compound & symmetry & system & expt. & functional & remark & result \\
\hline
CoAuCu & P3m1 & external pressure of 5 GPa & - & PBE & - & DOS within ~0.2 eV of E$_F$ 0.904 states/eV per atom; highest spin moment of any atom 1.831 μ_B \\
Cu$_2$Mn$_2$AsSb & P4mm & - & - & PBE & not the ground state & DOS within ~0.2 eV of E$_F$ 0.598 states/eV per atom; spin polarisation of the electronic states near the Fermi level -38.45 %; highest spin moment of any atom 3.453 μ_B \\
Re$_2$S$_3$Se & R3m & in the unit cell of W$_2$S$_3$Se & - & LDA & - & DOS within ~0.2 eV of E$_F$ 0.860 states/eV per atom; spin polarisation of the electronic states near the Fermi level 5.20 %; highest spin moment of any atom 0.159 μ_B \\
Ni & - & - & ordered moment 0.62 μB (for Ni, neutron scattering), plasma energy 4.9 eV; Ni (Fm-3m): product of resistivity and mean free path 18.3 10⁻¹⁶ Ω m² (film, 295 K, by Fuchs' model, Fuchs-Sondheimer fit of resistivity against thickness) & PBE & - & DOS within ~0.2 eV of E$_F$ 1.692 states/eV per atom; mean magnitude of the group velocity on the Fermi surface 2.760 10⁵ m/s; spin polarisation of the electronic states near the Fermi level -79.44 %; highest spin moment of any atom 0.624 μ_B; Drude ħω_p (rms average over x, y and z) 6.964 eV; ρ$_{0λ}$ averaged over transport directions 4.171 10⁻¹⁶ Ω m² \\
BeCu$_3$O$_4$ & P3m1 & - & - & PBE+U & - & DOS within ~0.2 eV of E$_F$ 0.712 states/eV per atom; highest spin moment of any atom 0.001 μ_B \\
Zr2Ge2SeO & P4mm & on the lattice of Zr2Ge2SO & - & PBE & doubtful & DOS within ~0.2 eV of E$_F$ 0.098 states/eV per atom \\
TaZrCN & R3m & in the unit cell of TaNbCN & - & PBE & - & DOS within ~0.2 eV of E$_F$ 0.285 states/eV per atom; mean magnitude of the group velocity on the Fermi surface 7.878 10⁵ m/s \\
Au$_2$InSb & P2$_1$/m & - & - & PBEsol & doubtful & DOS within ~0.2 eV of E$_F$ 0.476 states/eV per atom \\
MnMoN$_2$ & P$\bar{6}$m2 & - & - & WC & not the ground state & DOS within ~0.2 eV of E$_F$ 0.490 states/eV per atom; mean magnitude of the group velocity on the Fermi surface 1.898 10⁵ m/s; spin polarisation of the electronic states near the Fermi level 53.96 %; highest spin moment of any atom 2.647 μ_B \\
TaNbCo$_6$ & P$\bar{6}$m2 & - & - & r2SCAN & - & DOS within ~0.2 eV of E$_F$ 0.812 states/eV per atom \\
K$_2$FeCoSe$_4$ & C2 & biaxial ε$_∥$ = +2.4%, (001) plane & - & PBE & - & DOS within ~0.2 eV of E$_F$ 0.488 states/eV per atom; spin polarisation of the electronic states near the Fermi level 84.76 %; highest spin moment of any atom 2.771 μ_B; strain-induced change in total energy 2.522 meV/atom; mean in-plane normal stress in the tension-positive convention 0.636 GPa \\
MnAl & Pm$\bar{3}$m & - & MnAl (τ, P4/mmm): ordered moment 1.94 μB (for Mn) & PBE & - & DOS within ~0.2 eV of E$_F$ 0.998 states/eV per atom; mean magnitude of the group velocity on the Fermi surface 2.642 10⁵ m/s; spin polarisation of the electronic states near the Fermi level -81.96 %; highest spin moment of any atom 1.834 μ_B \\
CSi$_9$ & Imm2 & - & - & PBEsol & - & DOS within ~0.2 eV of E$_F$ 0.040 states/eV per atom \\
NiPt & R$\bar{3}$m & external pressure of 1.5 GPa & Ni0.5Pt0.5 (alloy, Fm-3m) at ambient pressure: ordered moment 0.28 μB (for Ni, magnetic diffuse neutron scattering) & PBEsol & - & DOS within ~0.2 eV of E$_F$ 1.477 states/eV per atom; mean magnitude of the group velocity on the Fermi surface 3.336 10⁵ m/s; spin polarisation of the electronic states near the Fermi level -62.84 %; highest spin moment of any atom 0.783 μ_B \\
Pd & Fm-3m & - & shear modulus 46.1 GPa (fcc), Young's modulus 121 GPa (isotropic mean value), C11 227.1 GPa (single crystal, 300 K), C12 176 GPa (cubic, single crystal) & PBE & - & DOS within ~0.2 eV of E$_F$ 2.228 states/eV per atom; mean magnitude of the group velocity on the Fermi surface 2.760 10⁵ m/s; G$_{VRH}$ 43.15 GPa; VRH-averaged elastic modulus E 119.3 GPa; C$_{11}$ 201.0 GPa; C$_{12}$ 153.0 GPa \\
ZrTi$_4$N$_5$ & C2/m & - & - & PBEsol & - & DOS within ~0.2 eV of E$_F$ 0.404 states/eV per atom \\